PBE run on ordered Ta0.6Nb0.4C (space group C2/m) finished: average volume per atom = 11.2 Å^3/atom
PBEsol run on CdO (cadmium monoxide), isolated sheet, constrained to the SnO lattice finished: E_vac − E_CBM = 5.00 eV
PBEsol run on ZrNb5CN5 (space group P4mm), +0.8% strain applied along the [001] axis finished: mean ε_trans = -0.152 %
PBE+D3(BJ) run on rock salt tin antimonide (space group Fm-3m), +0.8% (001) biaxial strain finished: average volume per atom = 29.3 Å^3/atom [lab value: unstrained SnSb (Fm-3m): volume 28.79 Å³/atom (diffraction)]
SCAN run on YOs4P12 (space group Im-3) (remark: doubtful) finished: density of states N(E) averaged over approximately EF ± 0.4 eV = 0.200 states/eV per atom
r²SCAN run on Ti2GaAl (space group Cmmm), -0.75% biaxial strain in the (100) plane finished: density of states N(E) averaged over approximately EF ± 0.2 eV = 0.724 states/eV per atom, Fermi velocity averaged over the Fermi surface = 3.636 10⁵ m/s
rigid-ion Morse (force field) run on ordered Sn0.75Ge0.25O2 (space group Pmmm), [001]–[010] shear strain: +2.25% finished: elastic strain energy = 1.236 meV per atom, τ_shear = 1.556 GPa
PBEsol run on Co5Ag2Cu (space group P3m1) finished: E_form = 0.25 eV per atom
GFN1-xTB (tight binding) run on SnC7 (space group Cm) (remark: doubtful: it relaxed to a cell whose proportions differ from the given one's by over 8%) finished: average volume per atom = 9.1 Å^3/atom
PBE run on Cs2ScTlCl6 (space group Fm-3m) (remark: doubtful) finished: conduction-band effective mass = 1.82 m_e
PBE run on monoclinic aluminum orthoniobate finished: theoretical band gap = 3.58 eV
LDA run on Bi2TeSe (space group P3m1), -3% uniaxial strain along [1-100] finished: theoretical band gap = 0.00 eV
PBEsol run on Zr2TlC (space group P63/mmc), +3% biaxial strain in the (11-20) plane finished: εzz (z normal to the (11-20) plane) = -1.326 %
PBEsol run on TaNbO5 (space group P2/m), [001]–[010] shear strain: +2.25% finished: conduction-band effective mass = 0.66 m_e
SevenNet-l3i5 (machine-learned potential) run on Mn3NiN (manganese nickel nitride) (space group P-4m2) (remark: doubtful) finished: average volume per atom = 11.3 Å^3/atom [lab value: Mn3NiN (Pm-3m): volume 11.74 Å³/atom (diffraction)]
PET-OMat-S (machine-learned potential) run on Cs4PtPd (space group R-3m) finished: average volume per atom = 48.7 Å^3/atom